Simulation summary

crystal  symmetry  system  theory  mean atomic volume [Å3/atom]  experiment
hexagonal FeGe  P6/mmm  -2.4% uniaxial strain along [1-100]  PET-OMat-S (machine-learned potential)  14  unstrained FeGe (P213): volume = 12.89 Å³/atom (diffraction)
NbSi3CGe3  Amm2  -  HSE06 hybrid DFT  16  -